First-principles data

alpha-cadmium sulphate, pressure: 2 GPa by DFT-r2SCAN -> GH 32.38 GPa, E_VRH 86.46 GPa, isotropic Poisson ratio (VRH) 0.335, polycrystalline longitudinal elastic wave velocity vl 5.191 km/s, polycrystalline transverse sound velocity 2.586 km/s
NaSbTe2 in R3m by DFT-r2SCAN -> theoretical energy gap 0.72 eV; vs experiment: NaSbTe2 (alloy, Fm-3m): band gap = 0.47 eV
Sn2C9Si in No. 156 by DFT-PBEsol -> average volume per atom 9.5 Å3/atom
Li2TaBiO6 in R3, +1.5% biaxial strain in the (0001) plane by DFT-r2SCAN -> static dielectric constant κ 31.3